DFT results

Within HSE, LiZnI5 (Cm) is found to have a calculated smallest direct band-gap energy E$_{g}$,dir of 2.15 eV.
Within HSE, ScTaO$_{4}$ (#30) is found to have a calculated smallest direct band-gap energy E$_{g}$,dir of 5.27 eV.
Within HSE, Zn$_{2}$TeI$_{2}$ (#119) is found to have a calculated smallest direct band-gap energy E$_{g}$,dir of 2.94 eV.
Within HSE06+D3, Hg3AsSe4I (P63mc) is found to have a calculated smallest direct band-gap energy E$_{g}$,dir of 2.14 eV, a calculated band gap including spin-orbit coupling of 1.93 eV, a density of 7.53 g/cm³ and an energy above the lowest-energy combination of other phases of -13 meV atom⁻¹. When it is measured, the optical gap is 2.13 eV (taken as an indirect gap, at an unstated temperature, from a Tauc plot of absorption, on a single crystal).
Within r²SCAN, RbZn$_{2}$As$_{2}$H (#107) is found to have a calculated smallest direct band-gap energy E$_{g}$,dir of 0.66 eV.
Within HSE, claudetite (As2O3) (P21/c) is found to have a calculated smallest direct band-gap energy E$_{g}$,dir of 5.27 eV. Measurements on it find a band gap of 4.0 eV (monoclinic).
Li$_{2}$PtH$_{6}$ (#225) was studied in r2SCANh, where its calculated smallest direct band-gap energy E$_{g}$,dir equals 5.62 eV and its density equals 4.79 g/cm³.
Within HSE, PbIn2Se4 (R-3m) is found to have a calculated smallest direct band-gap energy E$_{g}$,dir of 1.28 eV.
Within HSE, Ag$_{11}$Sb$_{5}$Si$_{6}$Te$_{22}$ (#5) is found to have a calculated smallest direct band-gap energy E$_{g}$,dir of 0.70 eV.
stannite Cu$_{2}$ZnSiTe$_{4}$ (#121) was studied in HSE, where its calculated smallest direct band-gap energy E$_{g}$,dir equals 1.16 eV. In experiments on it, the band gap is 1.47 eV (stannite, 300 K, direct).
RbBrF$_{6}$ (#148) was studied in HSE, where its calculated smallest direct band-gap energy E$_{g}$,dir equals 5.26 eV.
Within HSE, Na$_{2}$MgSnS$_{4}$ (#121) is found to have a calculated smallest direct band-gap energy E$_{g}$,dir of 2.95 eV.
Within r2SCAN+rVV10, NaHgAs (#63) is found to have a calculated smallest direct band-gap energy E$_{g}$,dir of 1.30 eV.
Bi$_{2}$TiO$_{5}$ (#36) was studied in HSE, where its calculated smallest direct band-gap energy E$_{g}$,dir equals 3.88 eV.
TlLuO$_{2}$ (#166) was studied in HSE, where its calculated smallest direct band-gap energy E$_{g}$,dir equals 2.15 eV.
He$_{2}$MgNiF$_{6}$ (#148) was studied in r2SCAN+U, where its calculated smallest direct band-gap energy E$_{g}$,dir equals 1.88 eV.
KHSe (#160) was studied in HSE, where its calculated smallest direct band-gap energy E$_{g}$,dir equals 3.79 eV.
Cd(OH)F (#31) was studied in optB86b-vdW, where its calculated smallest direct band-gap energy E$_{g}$,dir equals 1.89 eV.
Within HSE, CoPS (#31) is found to have a calculated smallest direct band-gap energy E$_{g}$,dir of 2.50 eV.
Within r²SCAN, NaSrU$_{2}$N$_{5}$ (#123) is found to have a calculated smallest direct band-gap energy E$_{g}$,dir of 0.48 eV.
Na$_{2}$W$_{4}$O$_{13}$ (#5) was studied in HSE, where its calculated smallest direct band-gap energy E$_{g}$,dir equals 3.86 eV and its calculated band gap including spin-orbit coupling equals 3.17 eV. Experiment gives Na2W4O13 (P-1) a band gap of 3.1 eV.
BiAlO3 (Amm2) was studied in r²SCAN, where its calculated smallest direct band-gap energy E$_{g}$,dir equals 3.25 eV.
Within r²SCAN, Na$_{2}$HgF$_{4}$ (#227) is found to have a calculated smallest direct band-gap energy E$_{g}$,dir of 3.07 eV.
MgGa$_{2}$Br$_{8}$ (#12) was studied in HSE, where its calculated smallest direct band-gap energy E$_{g}$,dir equals 4.25 eV.
CsBePO$_{4}$ (#62) was studied in HSE, where its calculated smallest direct band-gap energy E$_{g}$,dir equals 7.29 eV.
Within HSE, Rb$_{2}$SbCl$_{2}$F$_{3}$ (#36) is found to have a calculated smallest direct band-gap energy E$_{g}$,dir of 5.48 eV.
LiSrLuN$_{2}$ (#156) was studied in HSE, where its calculated smallest direct band-gap energy E$_{g}$,dir equals 3.42 eV.
BaHfV$_{2}$O$_{8}$ (#12) was studied in HSE, where its calculated smallest direct band-gap energy E$_{g}$,dir equals 4.75 eV.
Within r2SCANh, NaLi$_{2}$H$_{3}$ (#164) is found to have a calculated smallest direct band-gap energy E$_{g}$,dir of 5.07 eV and a density of 1.11 g/cm³.
KTaSiO5 (P41) was studied in HSE, where its calculated smallest direct band-gap energy E$_{g}$,dir equals 5.71 eV and its calculated band gap including spin-orbit coupling equals 5.62 eV.
Within HSE, Cu$_{2}$InGaS$_{4}$ (#121) is found to have a calculated smallest direct band-gap energy E$_{g}$,dir of 1.43 eV.
BiS$_{2}$ (#12) was studied in HSE, where its calculated smallest direct band-gap energy E$_{g}$,dir equals 1.92 eV.